Calculated properties

YNaSn<sub>2</sub>S<sub>4</sub> [P2/m] by LAK (remark: doubtful: it includes the strain energy of another functional's geometry) => E<sub>f</sub> -1.20 eV/atom
Sn<sub>2</sub>Pt<sub>2</sub>S<sub>6</sub>TeSe [P1] by HSE06+D3(BJ) (remark: doubtful: it includes the strain energy of another functional's geometry) => E<sub>f</sub> -0.53 eV/atom
NiAs-type MgTe [P6<sub>3</sub>/mmc], (0001) in-plane biaxial strain of +1.5% by DFT (r2SCAN) => cell volume per atom 26.8 A^3/atom; vs measured: unstrained MgTe (P63mc): volume 33.00 Å³/atom (diffraction)
Ni<sub>2</sub>Ga<sub>2</sub>Se<sub>5</sub> [P-3m1] by rVV10 => elastic stiffness coefficient c<sub>33</sub> 64.50 GPa, elastic stiffness coefficient c<sub>44</sub> 11.88 GPa, Poisson's ratio (Hill) 0.301